1. La4Co2Cu (space group R-3m): WC mean atomic volume 23.6 Å3/atom
2. SrBF5 (space group Pmn21): WC mean atomic volume 11.7 Å3/atom
3. BiCu2AgF8 (space group I-4), -1.2% uniaxial strain along [110]: r²SCAN mean atomic volume 13.3 Å3/atom
4. Sr2Cs2STe2 (space group C2/m): MACE-MPA-0+D3(BJ) (machine-learned potential) mean atomic volume 45.6 Å3/atom
5. In7Te (space group Fm-3m), +1.5% uniaxial strain along [110]: MACE-MPA-0 (machine-learned potential) mean atomic volume 28.4 Å3/atom
6. TiRuNi3Co3 (space group Amm2): PBEsol mean atomic volume 11.4 Å3/atom
7. B2 PbSe: r²SCAN mean atomic volume 26.7 Å3/atom; vs observed: PbSe (Fm-3m): volume 28.71 Å³/atom (diffraction)
8. rock-salt YSe (space group Fm-3m), +0.8% uniaxial strain along [001]: SevenNet-l3i5 (machine-learned potential) mean atomic volume 24.3 Å3/atom; vs observed: unstrained YSe (Fm-3m): volume 23.76 Å³/atom (diffraction)
9. Ru6Sc2C (space group Fm-3m): PBEsol mean atomic volume 13.7 Å3/atom
10. CrV10 (space group C2/m): PBEsol mean atomic volume 12.8 Å3/atom
11. Cu5Mo (space group Cmmm): PBEsol mean atomic volume 12.2 Å3/atom
12. CuNiY (space group Pmma), -1% biaxial strain in the (100) plane: r²SCAN mean atomic volume 17.5 Å3/atom
13. KLi3H4Se4 (space group P2): PBEsol mean atomic volume 20.1 Å3/atom
14. Pt2NiCu9 (space group Cmmm), +4.5% biaxial strain in the (001) plane: EAM (force field) mean atomic volume 12.0 Å3/atom
15. AlScY2N4 (space group Cmmm): PBEsol mean atomic volume 12.4 Å3/atom
16. SnLi2Te3 (space group Imm2): SCAN0 mean atomic volume 32.1 Å3/atom
17. HfPdNiGa (space group F-43m): PBEsol mean atomic volume 14.8 Å3/atom
18. GaAlS2 (space group I4/mcm): LAK mean atomic volume 22.7 Å3/atom
19. HfPbNa2Se4 (space group P2/m): HSE06 mean atomic volume 25.5 Å3/atom
20. FeRh2S4 (space group P-1), +2% uniaxial strain along [001]: r²SCAN mean atomic volume 16.8 Å3/atom
21. CoMn5 (space group Cmmm): LDA (remark: doubtful) mean atomic volume 10.0 Å3/atom
22. PdPtB (space group P2/m): r²SCAN mean atomic volume 12.9 Å3/atom
23. BiCa2I (space group Imma): r²SCAN mean atomic volume 35.2 Å3/atom
24. Co2B (space group I4/mcm), at 2.5 GPa: MACE-MPA-0 (machine-learned potential) mean atomic volume 8.5 Å3/atom; vs observed: Co2B (I4/mcm) at ambient pressure: volume 8.85 Å³/atom (diffraction)
25. MgCdSn4O6 (space group Pm), -2% biaxial strain in the (001) plane: r2SCAN+D3(BJ) mean atomic volume 17.1 Å3/atom
26. Ba2Ti2SnO8 (space group C2/m): vdW-DF3-opt1 mean atomic volume 15.1 Å3/atom
27. RhBa3C3N3 (space group P63/m), +1.6% uniaxial strain along [11-20]: r²SCAN mean atomic volume 21.7 Å3/atom
28. ordered Sn0.25Ge0.125Si0.625 (space group P1): PET-MAD-S 1.6 (machine-learned potential) mean atomic volume 23.9 Å3/atom
29. C16H11ClO (space group P1), +0.5% biaxial strain in the (001) plane: r2SCAN+D3(BJ) mean atomic volume 10.0 Å3/atom; vs observed: unstrained C16H11ClO (P1): volume 10.22 Å³/atom (100 K, diffraction)
30. Al4Ni2WTi (space group Pmm2): r2SCAN-L mean atomic volume 13.8 Å3/atom
31. PtBa3O4 (space group R-3c): r²SCAN mean atomic volume 19.1 Å3/atom
32. Rb2PbCd2Se4 (space group C2/m), at 4 GPa: r²SCAN mean atomic volume 28.1 Å3/atom